| crystal | symmetry | system | functional | remark | result | observed |
|---|---|---|---|---|---|---|
| monoclinic Cu2AlGaI8 | C2 | - | LDA | doubtful: it includes the strain energy of another functional's geometry | ΔHf -0.72 eV per atom | - |
| cubic SrCaGe | F-43m | - | PBEsol | - | mean atomic volume 33.1 A^3/atom | SrCaGe (Pnma): volume = 30.77 Å³/atom (diffraction) |
| Cd6Se3Te2S | P31m | - | LDA | - | electron effective mass m* 0.05 m_e | - |
| monoclinic hafnium silicate | P2_1/m | - | PBEsol | - | mean atomic volume 10.5 A^3/atom | HfSiO4 (I41/amd): volume = 10.73 Å³/atom (diffraction) |
| tetragonal magnesium tantalate | P4_2/mnm | - | MACE-MPA-0+D3(BJ) (machine-learned potential) | - | mean atomic volume 11.6 A^3/atom | volume = 11.38 Å³/atom (diffraction) |
| scheelite-type barium tungstate | I4_1/a | pressure: 3 GPa | HSE03+SOC | - | calculated band gap 6.01 eV | - |
| Ti2CoSi | F-43m | on the lattice of Ti2CoGa | PBEsol+SOC | - | electronic DOS in a window of about ±0.2 eV centered on the Fermi energy 0.365 states/eV per atom; highest spin moment of any atom 1.366 μB; magnitude of the largest atomic orbital magnetic moment 0.004 μB | - |
| MnCu5 | Cmmm | - | AM05 | - | net spin moment 0.65 μ_B/atom | - |
| rhombohedral Ta2TiNb3 | R-3m | lattice parameters set to Ta2Nb3V values | r2SCAN | - | minimum optical phonon frequency ω_min at the Γ point (imaginary modes negative) 103.9 cm⁻¹ | - |
| trigonal HfSiC2 | P3m1 | - | BLYP | - | electron effective mass m* 0.35 m_e | - |
| monoclinic Al3InNP2As | Pm | - | LDA | - | mixing enthalpy with respect to Pm Al4NP2As and Pm In4NP2As 23.48 meV atom⁻¹ | - |
| rhombohedral Ti2Pt2GeSn | R3m | - | r2SCAN | without LO-TO splitting | highest Γ-point phonon frequency 293 cm⁻¹ | - |